Computed values

compound & space group & case & functional & result & experimental value \\
\hline
ordered Mo₀.₅W₀.₅FePt₂ & P4/mmm & 1 + 1 superlattice & EAM (force field) & elastic constant C44 70.55 GPa; Poisson's ratio (Hill average) 0.385; longitudinal speed of sound in a polycrystal 3.979 km/s; transverse speed of sound in a polycrystal 1.722 km/s; elastic Debye temperature 237.7 K & - \\
ordered SnS₀.₂₅Se₀.₂₅Te₀.₅ & R3̄m & - & PET-MAD-S 1.6 (machine-learned potential) & elastic constant C44 35.94 GPa; highest zone-centre vibration of the computed cell 190.8 cm⁻¹; Poisson's ratio (Hill average) 0.269; longitudinal speed of sound in a polycrystal 3.550 km/s; transverse speed of sound in a polycrystal 1.997 km/s; elastic Debye temperature 214.9 K & - \\
HfBiSb & P4/nmm & 1 + 1 superlattice & DFT-r2SCAN & elastic constant C44 19.11 GPa; Poisson's ratio (Hill average) 0.330; longitudinal speed of sound in a polycrystal 3.415 km/s; transverse speed of sound in a polycrystal 1.719 km/s; elastic Debye temperature 193.8 K & - \\
Mo2C & P-3m1 & - & MACE-MPA-0 (machine-learned potential) & elastic constant C44 103.3 GPa; Poisson's ratio (Hill average) 0.327; longitudinal speed of sound in a polycrystal 6.778 km/s; transverse speed of sound in a polycrystal 3.440 km/s; elastic Debye temperature 496.4 K & Mo2C (Pbcn): Poisson's ratio 0.264 (ultrasonic pulse-echo), longitudinal speed of sound 6.906 km/s (polycrystal, ultrasonic pulse-echo), transverse speed of sound 3.905 km/s (polycrystal, ultrasonic pulse-echo), Debye temperature 559 K (polycrystal, from elastic constants, ultrasonic pulse-echo) \\
FrZnAs & P6̄m2 & - & HSE12s & elastic constant C44 12.27 GPa; Poisson's ratio (Hill average) 0.230; longitudinal speed of sound in a polycrystal 3.062 km/s; transverse speed of sound in a polycrystal 1.813 km/s; elastic Debye temperature 187.9 K & - \\
HfIrNiSi3 & R3m & - & PET-OMat-S (machine-learned potential) & elastic constant C44 37.25 GPa; highest zone-centre vibration of the computed cell 339.2 cm⁻¹; Poisson's ratio (Hill average) 0.365; longitudinal speed of sound in a polycrystal 5.041 km/s; transverse speed of sound in a polycrystal 2.326 km/s; elastic Debye temperature 310.4 K & - \\
BaMgBiH & P4/nmm & - & PET-OMat-S (machine-learned potential) & elastic constant C44 26.34 GPa; Poisson's ratio (Hill average) 0.226; longitudinal speed of sound in a polycrystal 2.933 km/s; transverse speed of sound in a polycrystal 1.745 km/s; elastic Debye temperature 191.7 K & - \\
CdInSbSe & R3m & - & PET-OMat-S (machine-learned potential) & elastic constant C44 14.42 GPa; Poisson's ratio (Hill average) 0.304; longitudinal speed of sound in a polycrystal 3.353 km/s; transverse speed of sound in a polycrystal 1.779 km/s; elastic Debye temperature 183.7 K & - \\
PdCd₄Au₂ & P4̄m2 & - & PET-MAD-S 1.6 (machine-learned potential) & elastic constant C44 24.47 GPa; highest zone-centre vibration of the computed cell 157.7 cm⁻¹; Poisson's ratio (Hill average) 0.397 & - \\
In3P2As & I-4m2 & - & MACE-MPA-0 (machine-learned potential) & elastic constant C44 35.62 GPa; Poisson's ratio (Hill average) 0.320; Vickers hardness (empirical estimate) 3.948 GPa; longitudinal speed of sound in a polycrystal 4.524 km/s; transverse speed of sound in a polycrystal 2.328 km/s; elastic Debye temperature 256.8 K & - \\
Ti₂MoCu & P4/mmm & - & PET-OMat-S (machine-learned potential) & elastic constant C44 23.71 GPa; Poisson's ratio (Hill average) 0.378; longitudinal speed of sound in a polycrystal 5.205 km/s; transverse speed of sound in a polycrystal 2.308 km/s; elastic Debye temperature 312.5 K & - \\
SrAlBi₂ & P4/mmm & - & PET-MAD-S 1.6 (machine-learned potential) & elastic constant C44 21.79 GPa; highest zone-centre vibration of the computed cell 151.0 cm⁻¹; Poisson's ratio (Hill average) 0.329; longitudinal speed of sound in a polycrystal 2.855 km/s; transverse speed of sound in a polycrystal 1.441 km/s; elastic Debye temperature 155.9 K & - \\
ordered K₀.₅Na₀.₅CdBi & P3̄m1 & - & PET-OMAD-S (machine-learned potential) & elastic constant C44 9.39 GPa; highest zone-centre vibration of the computed cell 172.9 cm⁻¹; Poisson's ratio (Hill average) 0.279; longitudinal speed of sound in a polycrystal 2.309 km/s; transverse speed of sound in a polycrystal 1.278 km/s; elastic Debye temperature 135.4 K & - \\
ordered Zn₀.₅Cd₀.₅CN₂ & R3̄m & 1 + 1 superlattice & PET-MAD-S 1.6 (machine-learned potential) & elastic constant C44 22.90 GPa; Poisson's ratio (Hill average) 0.372; longitudinal speed of sound in a polycrystal 5.704 km/s; transverse speed of sound in a polycrystal 2.574 km/s; elastic Debye temperature 379.5 K & - \\